Simulation summary

In experiments on Al0.5In0.5N (alloy, wurtzite, P63mc), the optical gap is 2.56 eV (film, sputtered on sapphire, degenerate n-type 10^20-10^21 cm-3, Burstein-Moss shifted). According to HSE06 hybrid DFT, InAlN2 (P3m1) has a theoretical band gap of 1.96 eV.
At the PBE+D3(BJ) level, monoclinic Hf₂SSe₂Te (Cm) shows a lattice constant a of 25.64 Å, a lattice constant b of 3.732 Å, a lattice constant c of 6.452 Å, a density of 7.451 g/cm³, a mean distance to the nearest neighbour of 2.653 Å and a β of the conventional cell of 103.1 °.
At the r2SCAN meta-GGA level, trigonal IrPtCo₂Cu₂ (P3m1) (uniaxial strain ε = +1.5% along [0001]) shows a density of states within about 0.4 eV of the Fermi level of 0.746 states/eV per atom, a spin polarisation near the Fermi level of -51.47 % and a largest spin moment on one atom of 2.046 μB.
According to DFT (PBEsol), cubic HfTa₂ (Fd3̄m) (with the lattice vectors of HfV₂) has a density of states at the Fermi level of 1.635 states/eV per atom.
According to Stillinger-Weber (force field), trigonal Hg₂ZnS₃ (P3m1) has a lowest optical phonon at the zone centre (negative if imaginary) of 47.77 cm⁻¹.
At the DFT (PBE) level, trigonal magnesium orthogermanate (P3̄m1) ((0001) plane strained biaxially by +0.5%) shows a mean electron effective mass of 0.37 electron masses.
According to rev-vdW-DF2, monoclinic MnPO₃ (C2/m) has a theoretical band gap of 2.16 eV.
At the rev-vdW-DF2 level, rhombohedral GeBiSbTe₄ (R3m) ((0001) plane strained biaxially by -1.5%) (remark: doubtful: the gap is so narrow that the bands may be inverted) shows a hole mass (harmonic mean over directions) of 0.441 m_e.
According to DFT (PBE), tetragonal Pb₂MnHgO₄ (P4/mmm) has a largest spin moment on one atom of 2.559 μB.
At the LDA (VWN) level, TiSiO4 (Cmmm) shows a hole mass (harmonic mean over directions) of 1.782 m_e.
Experiment gives In5P3As2 (alloy, F-43m) a band gap of 0.93 eV (film, 4 K, photoluminescence). At the r2SCAN meta-GGA level, orthorhombic In₅P₃As₂ (Imm2) shows a theoretical smallest direct gap of 0.568 eV.
At the DFT (PBE) level, rhombohedral MgFeO₂ (R3̄m) ((0001) plane strained biaxially by -0.8%) shows a density of states within about 0.2 eV of the Fermi level of 0.404 states/eV per atom, a mean Fermi velocity of 2.008 10⁵ m/s, a spin polarisation near the Fermi level of -100 % and a largest spin moment on one atom of 3.551 μB.
According to DFT (PBEsol), trigonal Mg₆SeTe₅ (P3̄m1) has a formation energy of -0.88 eV per atom.
Experimentally, ZrF4 (C2/c) at ambient pressure has a density of 4.5 g/cm³. At the r2SCAN+D3(BJ) level, orthorhombic zirconium tetrafluoride (Ccce) (under 6 GPa pressure) shows a density of 5.038 g/cm³, a mean distance to the nearest neighbour of 2.087 Å and a mean distance from the F site to its first shell of neighbours of 2.098 Å.
According to DFT (PBEsol), rhombohedral KHV₂O₆ (R3) (with the lattice vectors of AgHV₂O₆) has a mean distance to the nearest neighbour of 1.670 Å and a mean distance from the K site to its 6 nearest neighbours of 2.443 Å.
In the lab, AlN (F-43m) shows a highest zone-centre phonon of 646 cm⁻¹ (film, infrared spectroscopic ellipsometry). According to DFT (PBEsol), wurtzite AlN (P63mc) (remark: without LO-TO splitting) has a highest zone-center phonon frequency of 718 cm⁻¹.
At the revPBE level, tetragonal GeW₂ (I4/mmm) shows a volume of 15.8 Å³ per atom.
According to PBE+D3(BJ), trigonal magnesium silicon nitride (P3m1) has a lowest optical phonon at the zone centre (negative if imaginary) of 204.2 cm⁻¹.
According to DFT (PBEsol), ZrN (P63/mmc) (remark: without LO-TO splitting) has a highest zone-center phonon frequency of 640 cm⁻¹.
Measurements on unstrained CuBr (F-43m) find a highest zone-centre phonon of 135 cm⁻¹ (77 K, inelastic neutron scattering). According to GFN1-xTB (tight binding), gamma-CuBr (F-43m) (+2% biaxial strain in the (111) plane, other dimensions held) (remark: without LO-TO splitting) has a highest zone-center phonon frequency of 156 cm⁻¹.
At the DFT (PBE) level, tetragonal Ga₂PN (P4̄m2) (under 8 GPa pressure) shows a lowest optical phonon at the zone centre (negative if imaginary) of 124.6 cm⁻¹.
According to PET-MAD-S 1.6 (machine-learned potential), tetragonal PbCdCl₄ (P4/mmm) has a formation energy of -1.26 eV per atom.
According to DFT (PBEsol), monoclinic Si₂CGe (Cm) has a lattice constant a of 12.79 Å, a lattice constant b of 3.379 Å, a lattice constant c of 8.607 Å, a density of 3.920 g/cm³, a mean distance to the nearest neighbour of 2.062 Å and a β of the conventional cell of 105.8 °.
According to PBE+D3(BJ), Hg2PI (R3m) (-2.4% uniaxial strain along [11-20]) has a lattice constant a of 4.397 Å, a lattice constant c of 23.05 Å, a density of 7.364 g/cm³, a mean distance to the nearest neighbour of 2.606 Å, a shortest distance from Hg to its first shell of neighbours of 2.443 Å and a longest distance from Hg to its first shell of neighbours of 2.526 Å.
At the DFT (PBE) level, Hf2Zr3Pb (P-6m2) (on the lattice of Hf2Zr3Ga) shows a density of states within about 0.2 eV of the Fermi level of 0.713 states/eV per atom.
According to DFT-LDA, cubic rubidium aluminate (Fd3̄m) (+3% (110) biaxial strain, out-of-plane dimension fixed) has a theoretical smallest direct gap of 2.792 eV.
At the DFT (PBE) level, a nanosheet of GeSSe (remark: doubtful) shows an electron affinity of 5.55 eV.
According to r2SCAN meta-GGA, tetragonal PbLaScO₄ (I4mm) has a theoretical band gap of 2.43 eV.
In the lab, LiMnPO4 (Pnma) shows a volume of 10.81 Å³/atom (diffraction). At the PET-OMat-S (machine-learned potential) level, orthorhombic lithium manganese phosphate (Pnma) (remark: not the ground state) shows a volume of 11.2 Å³ per atom.
Measurements on RbBr (Fm-3m) find a band gap of 7.2 eV. According to r2SCAN meta-GGA, rock-salt rubidium bromide (Fm3̄m) has a theoretical band gap of 4.89 eV.
At the r2SCAN meta-GGA level, trigonal In₃Al₃N₄As₂ (P3m1) ((0001) plane strained biaxially by -1.5%) shows a strain normal to the (0001) plane of 1.033 %.
At the PET-OMat-S (machine-learned potential) level, Ac2ZnPb (Fm-3m) shows a formation energy of -0.36 eV per atom.